r2SCAN+U+rVV10 predicts that InCrBr7 (P-1) has a calculated least direct gap of 1.93 eV.

r2SCAN meta-GGA gives PtLa2As2 (P6_3/mmc, No. 194) a net magnetic moment of 0.0 μB/atom.

r2SCAN meta-GGA gives Ti2Hf2C3 (C2/m, No. 12) a shear modulus of 151 GPa and a Young's modulus of 359 GPa.

r2SCAN+rVV10 predicts that WOSe (P3m1, No. 156) has a net magnetic moment of 0.0 μB/atom.

r2SCAN meta-GGA gives Ir3FeMn5 (Cmcm, No. 63) a net magnetic moment of 0.0 μB/atom.

r2SCAN+rVV10 gives Sn2ZrSe6 (P3m1, No. 156) a formation energy of -0.8 eV/atom.

In experiments on Fe3Ti2Si (alloy, P63/mmc), the formation enthalpy is -335.4 kJ/mol (isoperibolic calorimetry). r2SCAN meta-GGA predicts that Fe3Ti2Si (P6_3/mmc, No. 194) has a formation energy of -0.5 eV/atom.

r2SCAN+rVV10 gives V2TeSe3 (Pm, No. 6) (remark: the magnetic order is undecided) a net magnetic moment of 0.4 μB/atom.

r2SCAN+rVV10 gives TeF2 (Pnn2, No. 34) a density of 5.31 g/cm³, an energy above competing phases of 396 meV/atom and a cohesive energy of 2.92 eV/atom.

r2SCAN, harmonic gives NbPO5 (P42/m) a lowest optical phonon at Γ (negative if imaginary) by r2SCAN of 65 cm⁻¹, a highest phonon at Γ without the LO shift by r2SCAN of 1192 cm⁻¹, a lowest phonon among the waves that double the cell (negative if imaginary) by r2SCAN of -68 cm⁻¹, a most imaginary phonon (negative, or 0 if there is none) by r2SCAN of -68 cm⁻¹ and a top of the phonon spectrum by r2SCAN of 1192 cm⁻¹.

HSE06 hybrid DFT gives Cr4SeS5 (C2) a net magnetic moment of 1.2 μB/atom.

rev-vdW-DF2 predicts that Cs7Sn7SbSe12 (R3) has a density of 4.61 g/cm³ and an energy above competing phases of 93 meV/atom.

r2SCAN+U+rVV10 gives CaInO(AsO4) (P21/c) a density of 5.07 g/cm³.

PBEsol+DMFT at 600 K gives Pr3CoO6 (Cmc21) (double counting: following, kelvin: 600) (remark: 4f levels left out) a magnetic ions' share of the states at the poorer edge of that gap of 80 %.

r2SCAN+rVV10 predicts that NbAlInTe5 (P2_1, No. 4) has a volume of 33 Å³/atom.

Measurements on Zn3P2O8 (C2/c) find a density of 3.83 g/cm³ (monoclinic). r2SCAN meta-GGA predicts that α-Zn3P2O8 has a density of 3.84 g/cm³ and a cohesive energy of 4.74 eV/atom.

r2SCAN meta-GGA gives Gd2MoO5 (Cm) a density of 7.47 g/cm³, an energy above competing phases of 18 meV/atom and a cohesive energy of 6.66 eV/atom.

r2SCAN+U predicts that Cu2FeRh3O7 (P-1) has a density of 6.58 g/cm³ and an energy above competing phases of 64 meV/atom.

r2SCAN+rVV10 gives Nb4P3N (C2/m) a formation energy of -1.1 eV/atom.

r2SCAN meta-GGA gives the (001) facet of Al3MnN4 (Cm, No. 8) a surface energy of 1.8 J/m2.

r2SCAN meta-GGA gives BaZn2S3 (Cc) a volume of 23 Å³/atom.

r2SCAN+rVV10 gives the (110) facet of kravtsovite (Ag2PdS) a work function of 4.2 eV.

r2SCAN meta-GGA gives BeNi2B3 (P6_3/mmc, No. 194) a density of 5.91 g/cm³, a cohesive energy of 5.24 eV/atom and a states at Fermi level of 0.29 per eV per atom.

PBEsol+DMFT at 600 K gives CrS (C2/c, No. 15) (double counting: following, kelvin: 600) a magnetic ions' share of the states at the poorer edge of the gap by DMFT, taken as 0 if there is no gap or a wide band sets it of 0.00 %.

r2SCAN meta-GGA gives In6B (C2/m, No. 12) a density of 6.95 g/cm³, a cohesive energy of 2.86 eV/atom and a states at Fermi level of 0.36 per eV per atom.

Measurements on BaO (NaCl type, Fm-3m) find a smallest direct gap of 3.98 eV (single crystal, 2 K, direct gap at X point). r2SCAN meta-GGA predicts that BaO (R3c, No. 161) has a calculated least direct gap of 3.42 eV.

Measurements on CaI2 (P-3m1) find a cohesive energy of 227.5 kcal/mol (298 K). diffusion Monte Carlo on cohesion (with LDA's fixed nodes) predicts that CaI2 (P42/mnm) has a cohesive energy by diffusion Monte Carlo of 3.41 eV per atom.

Measurements on CoF2 (tetragonal, P42/mnm) find a density of 4.46 g/cm³. r2SCAN+U gives CoF2 (Pbca, No. 61) a density of 4.41 g/cm³.

r2SCAN+U+rVV10 gives VCuO3 (R3c, No. 161) a volume of 10 Å³/atom.

r2SCAN meta-GGA predicts that Zn3CoTaN4 (Cmm2) has a density of 7.25 g/cm³, an energy above competing phases of 251 meV/atom and a cohesive energy of 4.25 eV/atom.

r2SCAN meta-GGA predicts that Mn3Cr2H5 (I4/mmm, No. 139) has a volume of 7 Å³/atom.

r2SCAN+rVV10 predicts that RuLaF7 (P2_1/c, No. 14) has a calculated least direct gap of 0.84 eV.